{"formula": "S5 V1 Zn4", "sg": "P1, No. 1", "xc": "r2SCAN", "V/N [Å³ per atom]": 20.0}
{"formula": "Al20 Ba1 Si4 Sr5", "sg": "P4/mmm, No. 123", "xc": "r2SCAN", "V/N [Å³ per atom]": 21.8}
{"formula": "TlSc23Se24S24", "sg": "P1", "xc": "r2SCAN", "V/N [Å³ per atom]": 21.7}
{"formula": "Bi2 O6 W1", "sg": "P2/c, No. 13", "xc": "r2SCAN", "V/N [Å³ per atom]": 14.1, "experiment": "Bi2 O6 W1 (Pca21): volume = 13.55 Å³/atom (diffraction)"}
{"formula": "Cu9Mg4Cd2Sb3O18", "sg": "C2/m", "xc": "r²SCAN+rVV10", "V/N [Å³ per atom]": 12.4}
{"formula": "K1 O3 W1", "sg": "Pm-3m, No. 221", "xc": "r²SCAN+U", "V/N [Å³ per atom]": 12.2}
{"formula": "UNTe", "sg": "P4/nmm", "xc": "r2SCAN", "V/N [Å³ per atom]": 21.9, "experiment": "volume = 19.16 Å³/atom (diffraction)"}
{"formula": "Hf9 Se1 W4", "sg": "P63/mmc, No. 194", "xc": "r2SCAN", "V/N [Å³ per atom]": 20.3}
{"formula": "Ba1 Ga5 Y4", "sg": "Pmma, No. 51", "xc": "r²SCAN+rVV10", "V/N [Å³ per atom]": 25.9}
{"formula": "C1 N2 Na2", "sg": "C2/m, No. 12", "xc": "r2SCAN", "V/N [Å³ per atom]": 12.8}
{"formula": "Sc2Sn3Cl12", "sg": "Pm", "xc": "r²SCAN+rVV10", "V/N [Å³ per atom]": 28.3}
{"formula": "Cd1 F1 H1 O2 Zn1", "sg": "R-3m, No. 166", "xc": "HSE06+D3", "V/N [Å³ per atom]": 10.6}
{"formula": "Al1 As1 Ge2", "sg": "Pmm2, No. 25", "xc": "r²SCAN+rVV10", "V/N [Å³ per atom]": 22.8}
{"formula": "Bi3 S3 Se1", "sg": "P21/m, No. 11", "xc": "r²SCAN+rVV10", "V/N [Å³ per atom]": 28.1}
{"formula": "τ-MnAl", "xc": "r2SCAN", "V/N [Å³ per atom]": 13.9}
{"formula": "Li48TcO22N", "sg": "Pm", "xc": "r2SCAN", "V/N [Å³ per atom]": 8.0}
{"formula": "Sb2 Se3", "sg": "P-3c1, No. 165", "xc": "r²SCAN+D4", "V/N [Å³ per atom]": 28.4, "experiment": "Sb2 Se3 (Pnma): volume = 27.09 Å³/atom (diffraction)"}
{"formula": "Hf12PN15", "sg": "R3", "xc": "r²SCANh", "V/N [Å³ per atom]": 11.3}
{"formula": "AgAu3Sc4O8", "sg": "R-3m", "xc": "HSE06", "V/N [Å³ per atom]": 13.8}
{"formula": "Ba1 Bi2 O6", "sg": "P-31m, No. 162", "xc": "r2SCAN", "V/N [Å³ per atom]": 17.5}
{"formula": "Np1 Te3", "sg": "P21/m, No. 11", "xc": "r²SCAN+rVV10", "V/N [Å³ per atom]": 33.7}
{"formula": "fct CoPt", "xc": "r2SCAN", "V/N [Å³ per atom]": 13.3, "experiment": "volume = 13.34 Å³/atom (diffraction)"}
{"formula": "In3 Mg1 Te4", "sg": "Pm-3m, No. 221", "xc": "r2SCAN", "V/N [Å³ per atom]": 29.4}
{"formula": "Cu1 Pt2", "sg": "P-3m1, No. 164", "xc": "r2SCAN", "V/N [Å³ per atom]": 14.2}
{"formula": "NaLiHfZr3N6", "sg": "P3112", "xc": "r2SCAN", "V/N [Å³ per atom]": 12.0}
{"formula": "In2 N8 Zr7", "sg": "P-6m2, No. 187", "xc": "r2SCAN", "V/N [Å³ per atom]": 13.8}
{"formula": "As1 La1 Se3 Sr3", "sg": "I-43m, No. 217", "xc": "r²SCAN+rVV10", "V/N [Å³ per atom]": 30.2}
{"formula": "K1 S12 Se6 Ta1 W8", "sg": "P63/mmc, No. 194", "xc": "r²SCAN+rVV10", "V/N [Å³ per atom]": 23.0}
{"formula": "Hf2 Sb1", "sg": "I4/mmm, No. 139", "xc": "PBEsol", "V/N [Å³ per atom]": 21.4}
{"formula": "Ba3 O16 Rb5 Sb3 W1", "sg": "P1, No. 1", "xc": "r2SCAN", "V/N [Å³ per atom]": 19.8}
{"formula": "La8 O48 Sb8 Tc1 Ti7", "sg": "P312, No. 149", "xc": "r²SCANh", "V/N [Å³ per atom]": 13.6}
{"formula": "Ba1 O4 Ru1", "sg": "Pna21, No. 33", "xc": "r2SCAN", "V/N [Å³ per atom]": 16.7}